NiPtAg2O4 (space group P2/m) (-1.5% uniaxial strain along [010]) was studied in DFT-PBEsol, where its cell volume per atom equals 12.6 A^3/atom.

Ni2CoGa (space group F-43m) was studied in OFR2, where its cell volume per atom equals 11.1 A^3/atom.

In3AlP3As (space group Amm2) was studied in DFT-PBEsol, where its cell volume per atom equals 24.7 A^3/atom.

Co2MoSi3 (space group P-4m2) was studied in HISS+SOC, where its cell volume per atom equals 13.0 A^3/atom.

Cu2GaAl2 (space group P-3m1) was studied in DFT-HSE06, where its cell volume per atom equals 14.9 A^3/atom.

Within DFT-HSE06, GeSn9 (space group R3m) is found to have a cell volume per atom of 33.9 A^3/atom.

MgRuO4 (space group P2/c) was studied in DFT-PBEsol, where its cell volume per atom equals 10.6 A^3/atom.

GaAl2As3 (space group I-4m2) (+1.2% biaxial strain in the (110) plane) was studied in DFT-r2SCAN, where its cell volume per atom equals 23.1 A^3/atom.

V4CrFe (space group P4/mmm) (-1% biaxial strain in the (001) plane) was studied in PET-OMAD-S (machine-learned potential), where its cell volume per atom equals 11.9 A^3/atom.

LiIrS2 (space group R-3m) was studied in DFT (LDA), where its cell volume per atom equals 15.4 A^3/atom.

Ba6In4AsP7 (space group P1) was studied in r2SCAN+D4, where its cell volume per atom equals 30.3 A^3/atom.

As measured, PdTe2 (P-3m1) has a volume of 23.90 Å³/atom (113 K, diffraction). palladium ditelluride (PdTe2) (space group P-3m1) was studied in rVV10, where its cell volume per atom equals 26.2 A^3/atom.

When LiBr (Fm-3m) is measured, the volume is 20.81 Å³/atom (diffraction). Within DFT-r2SCAN, rock-salt lithium bromide (space group Fm-3m) is found to have a cell volume per atom of 20.8 A^3/atom.

LaSb2B2N (space group I4/mmm) was studied in DFT-PBEsol, where its cell volume per atom equals 17.9 A^3/atom.

Na3Mg2BiO6 (space group C2/m) was studied in DFT-HSE06, where its cell volume per atom equals 11.5 A^3/atom.

Na2TiTeO6 (space group R-3) was studied in MACE-MPA-0 (machine-learned potential), where its cell volume per atom equals 11.5 A^3/atom.

CaY2O4 (space group Fd-3m) was studied in r2SCAN+D3(BJ), where its cell volume per atom equals 15.7 A^3/atom.

Be2Zn3S3Te2 (space group R3m) was studied in DFT-PBEsol, where its cell volume per atom equals 20.4 A^3/atom.

SrTlO6I (space group P312) was studied in SevenNet-0+D3(BJ) (machine-learned potential), where its cell volume per atom equals 15.4 A^3/atom.

LuCuO2 (space group P63/mmc) was studied in TM, where its cell volume per atom equals 14.6 A^3/atom.

Na2AgAuSe2 (space group P-6m2) was studied in DFT-r2SCAN, where its cell volume per atom equals 22.7 A^3/atom.

MgZnHg2S4 (space group I-42m) was studied in HISS, where its cell volume per atom equals 23.1 A^3/atom.

Experimentally, unstrained SiC (R3m) has a volume of 10.35 Å³/atom (diffraction). Within non-SCC DFTB (tight binding), silicon carbide (SiC) (space group I212121) (-0.5% biaxial strain in the (001) plane) is found to have a cell volume per atom of 12.1 A^3/atom.

Experiment gives CdCN2 (R-3m) a volume of 13.10 Å³/atom (diffraction). Within DFT-r2SCAN, cadmium cyanamide (CdCN2) (space group R-3m) is found to have a cell volume per atom of 13.3 A^3/atom.